Calculated properties

Compound, Symmetry, Case, Theory, Remark, Result, experiment
Fe4SnGe7, #38, +1% (100) biaxial strain, DFT (LDA), -, density of states within about 0.4 eV of the Fermi level 0.543 states/eV per atom; spin polarisation near the Fermi level -24.97 %; largest spin moment on one atom 1.519 μB, -
Cs2SnAs2, #72, -, DFT-PBEsol, -, hole mass (harmonic mean over directions) 0.857 m_e, -
VWCN, #31, -, revPBE, -, density of states within about 0.2 eV of the Fermi level 0.136 states/eV per atom, -
Cs2TiGe3O9, #176, "+1.5% equibiaxial strain in (0001), other strain components zero", DFT-PBE, -, "hole mass (harmonic mean over directions) 3.310 m_e; energy relative to the unstrained cell 2.267 meV/atom; mean in-plane stress, positive in tension 1.723 GPa", -
SnHfS4, -, sheet, HSE06@PBE, -, calculated band gap 1.21 eV, -
CaPd2, #227, same cell size and shape as CaAl2, DFT-r2SCAN, -, mean distance to the nearest neighbour 2.986 Å; mean distance from the Pd site to its 6 nearest neighbours 2.824 Å, -
CoRhIr2Cu2, #25, -, PET-OMat-S (machine-learned potential), -, bulk modulus 200 GPa, -
SrHfSb6, Cm, at 1.5 GPa, RPBE, -, density of states within about 0.2 eV of the Fermi level 0.456 states/eV per atom, -
CoHf2O5, #63, -, PBE+U, -, net magnetic moment 0.38 μB/atom, -
Ca2TiSnO6, #123, -, LDA+U, -, calculated band gap 2.16 eV, -
VPt3SSe7, #156, -, rev-vdW-DF2, -, volume 20.5 Å³/atom, -
SnGeS2, #8, -, B3PW91, "doubtful: the step to a band edge, which was taken from another method's bands, may not hold here", calculated band gap 0.16 eV, -
In2GaAs3, #8, -, MACE-MPA-0 (machine-learned potential), -, volume 27.8 Å³/atom, -
AlB7N8, #44, -, PBE+D3(BJ), -, volume 9.5 Å³/atom, -
SnPt2S6, #164, -2% (0001) biaxial strain, PBE+D3(BJ), -, strain normal to the (0001) plane 3.106 %, -
Au4In3Sn, #25, "uniaxially strained by -3.6% along [001], zero transverse strain", r2SCAN+rVV10, doubtful, energy relative to the unstrained cell 12.45 meV/atom, -
low quartz (SiO2), -, -1% (0001) biaxial strain, PET-OMat-S+D3(BJ) (machine-learned potential), -, volume 12.4 Å³/atom, unstrained SiO2 (P3121): volume 12.62 Å³/atom (diffraction)
antifluorite Na2O, -, -, DFT-PBE, -, static dielectric constant 7.6, static permittivity 15 (at 450 MHz)
KNbO3, Pm-3m, on the lattice of RbNbO3, GW (G₀W₀@PBE), -, calculated band gap 2.13 eV, -
PtFe, Pm-3m, -, DFT-PBEsol, not the ground state; without LO-TO splitting, highest zone-center phonon frequency 170 cm-1, -
Li2GeO3, #36, -, DFT-r2SCAN, -, mean electron effective mass 0.53 m_e, -
2H graphite (C), -, +1% (0001) biaxial strain, r2SCAN+rVV10, -, "energy relative to the unstrained cell 6.651 meV/atom; mean in-plane stress, positive in tension 12.27 GPa", -
SiGe, #187, -, DFT-HSE06, -, calculated band gap 0.93 eV, "Si0.5Ge0.5 (alloy, amorphous): optical gap 1.45 eV (film, hydrogenated a-Si,Ge:H, about 50 at.% Ge, glow discharge, Tauc plot)"
wurtzite MgTe, -, -1% (0001) biaxial strain, DFT-PBE, -, calculated band gap 2.38 eV, "unstrained MgTe (β, wurtzite, P63mc): band gap 3.49 eV (direct)"
Mn6Pt5Cu, #47, -, MACE-MPA-0 (machine-learned potential), -, volume 14.8 Å³/atom, -
NiSi3P4, #121, "+1.5% equibiaxial strain in (110), other strain components zero", SevenNet-l3i5+D3(BJ) (machine-learned potential), -, "energy relative to the unstrained cell 5.954 meV/atom; mean in-plane stress, positive in tension 3.587 GPa", -
KCa2V3O10, P4/mmm, -, DFT-r2SCAN, -, net magnetic moment 0.00 μB/atom, -
Mg2AuCu3, #166, +0.75% (0001) biaxial strain, DFT-PBE, -, lattice constant a 5.036 Å; lattice constant c 13.00 Å; density 7.609 g/cm³; mean distance to the nearest neighbour 2.682 Å; shortest distance from Au to its first shell of neighbours 2.609 Å; longest distance from Au to its first shell of neighbours 2.963 Å, -
chalcopyrite ZnSiAs2, I-42d, -, PBEsol+D3(BJ), -, hole mass (harmonic mean over directions) 0.152 m_e, -
CeOS, #216, -, DFT-PBE, doubtful: the cell is unstable against strain in DFT, elastic constant C11 171.7 GPa; elastic constant C12 62.99 GPa; elastic constant C44 -236.6 GPa, -
Li4Mg, #12, +1.5% (001) biaxial strain, rev-vdW-DF2, -, volume 21.0 Å³/atom, -
tetragonal BiOBr, #129, +1.5% strain applied along the [100] axis, MACE-MPA-0+D3(BJ) (machine-learned potential), -, lowest optical phonon at the zone centre (negative if imaginary) 53.30 cm⁻¹, -